romarchite (SnO) (-1.6% biaxial strain in the (100) plane) was studied in PBE+D3(BJ) (remark: without LO-TO splitting), where its highest zone-center phonon equals 452 cm-1. Within PET-OMAD-S (machine-learned potential), tetragonal PbTiO3 (No. 140) is found to have a volume of 12.0 Å³/atom. As measured, PbTiO3 (P4mm) has a volume of 12.63 Å³/atom (diffraction). Within DFT (PBEsol), trigonal TaNbCN (No. 156) is found to have a density of states within about 0.2 eV of the Fermi level of 0.616 states/eV per atom, a mean Fermi velocity of 3.739 10⁵ m/s, a shear modulus (Hill average) of 35.68 GPa, a Young's modulus (Hill average) of 101.7 GPa, an elastic constant C11 of 264.1 GPa and an elastic constant C12 of 172.0 GPa. Within r2SCAN meta-GGA, Ge3Si5 (Cm) (+2% uniaxial strain along [100]) is found to have a calculated band gap of 0.60 eV. B2 NiMn (Pm-3m) (-1.5% uniaxial strain along [111]) was studied in DFT (PBEsol), where its lattice constant a equals 2.867 Å, its density equals 8.013 g/cm³, its mean distance to the nearest neighbour equals 2.452 Å, its shortest distance from Ni to its first shell of neighbours equals 2.452 Å, its longest distance from Ni to its first shell of neighbours equals 2.493 Å and its mean transverse strain equals 0.332 %. Experiment gives unstrained NiMn (β, cubic, Pm-3m) a = 2.97 Å (powder, precipitate isolated from aged Fe-Ni-Mn martensite, X-ray diffraction). Within PBE+D3, tetragonal AgI (+3% biaxial strain in the (001) plane) is found to have a volume of 32.0 Å³/atom. Measurements on unstrained AgI (P6mm) find a volume of 34.45 Å³/atom (diffraction). Within PET-OMat-S (machine-learned potential), beta-Fe2PO5 (I41/amd) (+1% uniaxial strain along [110]) is found to have a volume of 11.5 Å³/atom. Measurements on unstrained Fe2PO5 (I41/amd) find a volume of 11.13 Å³/atom (17 K, diffraction). Within PET-OMat-S+D3(BJ) (machine-learned potential), rhombohedral NaNdS2 (No. 166) (-1% biaxial strain in the (0001) plane) is found to have a volume of 23.3 Å³/atom. Within r2SCAN meta-GGA, trigonal LaScO3 (No. 156) (on the lattice of LaLuO3) is found to have an electron effective mass of 1.72 m_e. Within PBEsol+SOC, hcp Ru (No. 194) is found to have a density of states within about 0.2 eV of the Fermi level of 0.818 states/eV per atom and a mean Fermi velocity of 6.610 10⁵ m/s. Within PBE0@PBE, orthorhombic AuAg2I3 (No. 63) is found to have a calculated smallest direct gap of 1.948 eV. orthorhombic TaMo (No. 65) was studied in PET-OMat-S (machine-learned potential), where its lowest optical phonon at the zone centre (negative if imaginary) equals 159.9 cm⁻¹. Within PBE+D3(BJ), LiH2N (P42/ncm) (remark: without LO-TO splitting) is found to have a highest zone-center phonon of 3317 cm-1. When LiH2N (I-4) is measured, the highest zone-centre phonon is 3310 cm⁻¹ (powder, FT-IR transmission). trigonal MgCd2ZnO4 (No. 156) was studied in DFT (PBEsol), where its volume equals 13.9 Å³/atom. rock-salt FeO was studied in DFT (PBEsol), where its lattice constant a equals 4.249 Å, its density equals 6.221 g/cm³, its mean distance to the nearest neighbour equals 2.124 Å, its shortest distance from Fe to its first shell of neighbours equals 2.124 Å and its longest distance from Fe to its first shell of neighbours equals 2.124 Å. As measured, it has a = 4.299 Å (rock salt, 299 K) and a density of 5.7 g/cm³ (wüstite, NaCl type, iron-deficient Fe1-xO). monoclinic HfTiMo2Si8 (No. 6) was studied in r2SCAN meta-GGA, where its shortest distance from Ti to its first shell of neighbours equals 2.569 Å and its longest distance from Ti to its first shell of neighbours equals 2.827 Å.